Computed values

[DFT-r2SCAN] HfNb3N4 (Imm2), (100) surface, 7.5 Å film (remark: doubtful: it includes the strain energy of another functional's geometry): surface energy per unit area = 2.66 J m-2
[PBE0@PBE] monoclinic gallium(III) sulfide, (010)-oriented surface, film 9.5 angstroms in thickness: calculated minimum direct energy gap = 3.798 eV [experiment: bulk Ga2S3 (Cc): band gap = 3.2 eV]
[DFT-PBE] Bi1 Sb1 Se1 Te2, Vac_Sb[0] in a sheet, 35-atom simulation cell: work function = 5.28 eV
[DFT-PBEsol] Cd1 Te2 Zn1 (#8), (010)-oriented surface, film 6.6 angstroms in thickness: surface energy per unit area = 0.31 J m-2
[RPBE] As1 Ga3 Sb2 (#44), (100)-oriented surface, film 8.4 angstroms in thickness: ionisation energy = 4.57 eV
[DFT-PBE] double perovskite Ba₂ZnMoO₆, (110)-oriented surface, film 11.6 angstroms in thickness: ionisation energy = 5.45 eV
[PBE+SOC] Ge2 Si4 W3 (#12), (110)-oriented surface, film 7.6 angstroms in thickness: N(E) within ~0.2 eV of E_F = 0.474 states/eV per atom
[DFT-PBE] S1 Se4 Zn5 (#160), (112̄0)-oriented surface, film 8.0 angstroms in thickness: mean nearest-neighbour distance = 2.393 Å, extent of the slab's atomic coordinates along the surface normal = 6.495 Å, shortest nearest-neighbor distance = 2.285 Å
[DFT-r2SCAN] Cu3 Sn1 (#194), Zn_Sn, substitution level 1/6: unit-cell parameter a = 5.442 Å, unit cell dimension c = 4.273 Å, average distance from the impurity site to the 12 nearest atoms = 2.635 Å, relative change in mean atomic volume = -2.427 %
[DFT-PBE] O4 Ta1 W1 (#65), (100)-oriented surface, film 10.5 angstroms in thickness: work function = 4.01 eV
[HSE06@PBE] Bi1 Sb1 Se2 Te1 (#160), 2D form, 3-layer stack: calculated minimum direct energy gap = 1.052 eV [experiment: bulk Bi1 Sb1 Se2 Te1 (alloy, R-3m): band gap = 0.26 eV (5 K, onset of infrared transmittance)]
[DFT-r2SCAN] C2 Hf3 N3 Nb2 (#44): density ρ = 11.37 g/cm3, mean nearest-neighbour distance = 2.244 Å, unit-cell parameter a = 3.194 Å, b-axis length = 4.500 Å, unit cell dimension c = 16.00 Å, mean interatomic distance between hafnium and its 6 nearest neighbouring atoms = 2.258 Å
[rev-vdW-DF2] Mo1 S1 Se1 Te2 W1 (#156): unit-cell parameter a = 3.383 Å, unit cell dimension c = 13.31 Å
[PW91] AlAs (aluminum arsenide), (001)-oriented slab, thickness of about 8 Å, with substitution of the outermost Al by In: N(E) within ~0.2 eV of E_F = 0.408 states/eV per atom
[DFT-PBEsol] delta3-molybdenum mononitride: N(E) within ~0.4 eV of E_F = 0.391 states/eV per atom
[DFT-r2SCAN] C3 Ge2 Si5 (#119), In_Si (site 3 of 3), 20% In doping: unit cell dimension c = 26.32 Å, average distance from the impurity site to the 2 nearest atoms = 2.210 Å, relative change in mean atomic volume = 7.033 %
[DFT-PBE] GaAlO3 (R3c), (11-20) surface, 7.3 Å film: ionisation energy = 7.04 eV
[DFT-PBE] Co1 Cu1 (#187): cell volume per atom = 11.5 Å³/atom
[DFT-PBEsol] Si4 Ta1 Ti3 (#47): N(E) within ~0.4 eV of E_F = 0.590 states/eV per atom
[DFT-r2SCAN] SiO2 (Pna21): cell volume per atom = 14.7 Å³/atom [experiment: SiO2 (P3221): volume = 12.55 Å³/atom (diffraction)]
[DFT-PBE] Ga2 In1 Sb3 (#44), (100)-oriented surface, film 4.4 angstroms in thickness: ionisation energy = 4.60 eV
[HSE06@PBE] Br4 Cl2 Rb2 Sn1 (#139): calculated bandgap energy = 2.46 eV
[HSE06@PBE] Al2PAs (R3m), (11-20) surface, 13.8 Å film: calculated minimum direct energy gap = 1.970 eV
[DFT (LDA)] S6 Se2 Sn3 Zr1 (#12) (remark: doubtful: the gap is so narrow that the bands may be crossed or inverted): calculated bandgap energy = 0.03 eV